Simulation summary

- Cd4 Mn1 Te5 (I-4), neutral Cd antisite on the Te site (Cd_Te) (next to 4 Cd), 30-site supercell: HSE06 hybrid DFT (remark: doubtful: the step to a band edge, which was taken from another method's bands, may not hold here) calculated widest band gap in the vicinity of the Fermi level 0.865 eV, calculated HOMO-LUMO gap 0.409 eV [lab value: undoped Cd4 Mn1 Te5 (alloy, F-43m): band gap = 1.72 eV (UV-visible-NIR absorption edge)]
- Pd1 Rb2 Te2 (Immm): DFT-LDA E_form -0.82 eV atom⁻¹
- As2 Ca4 Se1 (P-6m2): PW91 (remark: doubtful) m_e* 0.19 m_e
- ordered InTe0.25Se0.25S0.5 (Pm), free-standing 2D crystal, 1L: rev-vdW-DF2 E_form -0.41 eV atom⁻¹
- As1 Ga3 N2(100) slab (Imm2), 3.4 Å slab: DFT-LDA calculated minimum direct band gap 2.696 eV
- In3Ga2AlN6 (Cm), Si substituting for Ga (site 1 of 2), 1 in 6: r2SCAN+rVV10 ΔE_sub -0.52 eV
- gallium telluride (GaTe), free-standing 2D crystal: DFT (PBEsol) CBM depth below vacuum 3.82 eV
- 4H-silicon carbide(10-10) slab, 5.3 Å film with H-terminated surfaces: r2SCAN meta-GGA distance between the slab's top and bottom atomic planes, not counting H 4.406 angstrom, shortest distance between non-H atoms 1.871 angstrom